r2SCAN with the coupling to phonons run on rhombohedral perovskite LaCuO3 finished: γ (r2SCAN) = 4.42 mJ/(mol K²)
r2SCAN+U run on Cr5 O24 P6 Zn2 in P-1, no. 2 finished: maximum atomic magnetic moment μ_max = 3.12 μB, volume magnetization μ_0M = 0.00 T, ferromagnetic stabilization energy relative to the lowest competing magnetic order = -8 meV per magnetic atom
HSE06, of the electrons alone, at long wavelengths run on In1 Mg1 Na4 O12 P3 in R3c, no. 161 finished: birefringence magnitude = 0.020, refractive index = 1.571
r2SCAN meta-GGA run on Co3 Ni2 Y1(041) surface in Cmmm, no. 65 finished: γ_surf = 2.0 J m⁻²
G0W0@PBEsol run on C6 Fe23 in Fm-3m, no. 225 finished: electron lifetime at 2 eV (G0W0 on PBEsol) = 2.8 fs, hot-electron inelastic scattering length at 2 eV by G0W0 starting from PBEsol = 0.3 nm, hot-electron inelastic scattering length at 5 eV by G0W0 starting from PBEsol = 0.3 nm, hole lifetime at 2 eV (G0W0 on PBEsol) = 2.9 fs, hole inelastic mean free path at 2 eV (G0W0 on top of PBEsol) = 0.2 nm, IMFP of majority-spin electrons relative to minority-spin electrons at 2 eV (single-shot GW, PBEsol orbitals) = 7.2
r2SCAN+U run on brannerite-type MnV2O6 finished: cell volume per atom = 11 Å³ per atom [experiment: volume 11.39 Å³/atom (diffraction)]
r2SCAN, of the electrons alone, at long wavelengths run on B1 Ca1 O4 Sc1 in Pnma, no. 62 finished: birefringence magnitude = 0.020, refractive index = 1.831
r2SCAN meta-GGA run on Sr2Ag3 in Cmcm finished: B_0 = 35 GPa
r2SCAN+rVV10 run on In3 Te2 in R-3m, no. 166 finished: cell volume per atom = 30 Å³ per atom
r2SCAN+U run on Cu1 F6 Na1 Rb2 in Fm-3m, no. 225, temperature: 300 (remark: without scattering by spins) finished: largest principal value of the r2SCAN+U BTE lattice thermal conductivity tensor at 300 K = 2.59 W/(m K), average lattice thermal conductivity of the isotopically pure crystal at 300 K (BTE, r2SCAN+U) = 2.60 W/(m K), κ_L along a at 300 K (BTE, r2SCAN+U) = 2.59 W/(m K), b-axis κ_L at 300 K from the phonon BTE with r2SCAN+U = 2.59 W/(m K), phonon thermal conductivity in the c direction at 300 K from the BTE with r2SCAN+U force constants = 2.59 W/(m K)
r2SCAN meta-GGA run on Cu1 Nb2 Si2 in P4/mbm, no. 127 finished: cell volume per atom = 15 Å³ per atom
r2SCAN meta-GGA run on Ga4 Sb2 Se1 Sn1 in I-4, no. 82, carriers: holes, per-atom: 0.1 finished: superconducting T_c at 0.1 holes/atom (r2SCAN) = 4.1 K, anisotropic T_c at a doping of 0.1 holes per atom (r2SCAN) = 4.4 K, r2SCAN electron-phonon coupling constant λ at a doping of 0.1 holes per atom = 0.73, logarithmic average frequency of the Eliashberg function α²F(ω) from r2SCAN with 0.1 doped holes per atom = 10.2 meV
r2SCAN meta-GGA run on Cr6 Ge6 Tb1 in Amm2, no. 38 finished: mass density = 7.31 g/cc, energy relative to competing phases = -22 meV atom⁻¹, DOS at the Fermi level = 0.33 per eV per atom
Boltzmann equation in r2SCAN+rVV10 run on Zn3MnS4 in I-42m, temperature: 300 finished: ⟨Γ/ω⟩ (phonon BTE, r2SCAN, 300 K) = 1.63 %, fraction of the phonon thermal conductivity carried by interband tunneling at 300 K (r2SCAN BTE) = 0.76 %
r2SCAN meta-GGA run on Ga9 Rh3 Y2 in Cmcm, no. 63 finished: net magnetic moment μ = 0.0 μ_B/atom
HSE06 hybrid DFT run on ordered Hg0.2Cd0.8S in R3m, no. 160 finished: calculated minimum direct band gap = 1.54 eV